1. Ge2Sn3 (R3m): DFT-PBEsol V/N 29.9 Å^3/atom
2. Be2SSe (I-42d): DFT-PBEsol V/N 15.5 Å^3/atom
3. tetragonal GaAl₂P₂As (I4̄m2), under uniaxial strain of +1.5% in the [110] direction: GFN1-xTB (tight binding) V/N 21.9 Å^3/atom
4. tetragonal Cs₂Rb₂OIBr (I4mm): r2SCAN+D3(BJ)-ATM V/N 40.4 Å^3/atom
5. rhombohedral Si₃C (R3m), under 2.5 GPa pressure: DFT-r2SCAN (remark: doubtful: the k-mesh, or the interpolation on it, may be too coarse) V/N 14.4 Å^3/atom
6. tetragonal K₂H₂S (I4/mmm): DFT-HSE06 V/N 20.8 Å^3/atom
7. BaZnO2 (P3121): Hartree-Fock V/N 17.6 Å^3/atom; vs measured: volume 17.00 Å³/atom (diffraction)
8. monoclinic ordered Ta₀.₅Nb₀.₅As (Pc): DFT (LDA) V/N 16.8 Å^3/atom
9. rhombohedral Al₂O₃ (R3m), biaxially strained by +1.2% in the (101̄0) plane: DFT-r2SCAN V/N 9.1 Å^3/atom; vs measured: unstrained Al2O3 (R-3c): volume 8.48 Å³/atom (diffraction)
10. trigonal Cd₂Zn₄S₃Se₃ (P3m1), biaxially strained by +1% in the (101̄0) plane: PET-OMAD-S (machine-learned potential) V/N 22.8 Å^3/atom
11. orthorhombic ZrTiNbGa (Cmm2): DFT-r2SCAN V/N 18.1 Å^3/atom
12. cubic GdFe₂ (F4̄3m): MACE-MPA-0 (machine-learned potential) V/N 16.3 Å^3/atom
13. rhombohedral Zr₂Pt₂PbSi (R3m): DFT-r2SCAN V/N 20.8 Å^3/atom
14. orthorhombic Ag₂SiSe₃ (Imm2): DFT (LDA) V/N 23.5 Å^3/atom
15. orthorhombic Mg₂ZnO₃ (Immm): MACE-MPA-0 (machine-learned potential) V/N 10.9 Å^3/atom
16. rhombohedral ordered SnS₀.₂Se₀.₆Te₀.₂ (R3m): SG4 V/N 26.3 Å^3/atom
17. rhombohedral W₂O₃ (R3̄c): HSEsol+SOC V/N 10.3 Å^3/atom
18. InGa3AsSb3 (P3m1): DFT (LDA) V/N 27.8 Å^3/atom
19. tetragonal CaLa₂SnN (P4/mmm): PET-MAD-S 1.6 (machine-learned potential) V/N 25.5 Å^3/atom
20. TiTaMoRu (P4mm): MS0 V/N 15.5 Å^3/atom
21. trigonal HfPtSe₃Te (P3m1): HSE06+D3(BJ) V/N 23.0 Å^3/atom
22. AuCd-type NbPt: DFT-r2SCAN V/N 16.2 Å^3/atom
23. YAgSn2S4 (P2/m): DFT (LDA) V/N 21.6 Å^3/atom
24. triclinic HgGaBr₄ (P1̄), under 6 GPa pressure: r2SCAN+D3(BJ) V/N 25.2 Å^3/atom
25. wurtzite MgTe (P6₃mc): DFT-HSE06 V/N 33.7 Å^3/atom; vs measured: volume 33.00 Å³/atom (diffraction)
26. orthorhombic ZrSi₂C₃ (Imm2): mBEEF V/N 12.0 Å^3/atom
27. orthorhombic WGe₅C₆ (C222), under 3 GPa pressure: DFT-PBEsol V/N 12.1 Å^3/atom
28. tetragonal ordered Sc₀.₅Al₀.₅N (P4̄m2), under 2 GPa pressure: DFT-r2SCAN V/N 12.3 Å^3/atom
29. Mo3SSe4Te (Cm), -2.4% biaxial strain in the (100) plane: DFT (LDA) V/N 19.6 Å^3/atom
30. monoclinic Sn₃CSi₆ (Cm): DFT-r2SCAN V/N 21.7 Å^3/atom
31. Lu3LiAl2 (P4/mmm): PET-MAD-S 1.6 (machine-learned potential) V/N 22.1 Å^3/atom
32. hexagonal RbCuTe (P6₃/mmc): PET-OMat-S+D3(BJ) (machine-learned potential) V/N 29.8 Å^3/atom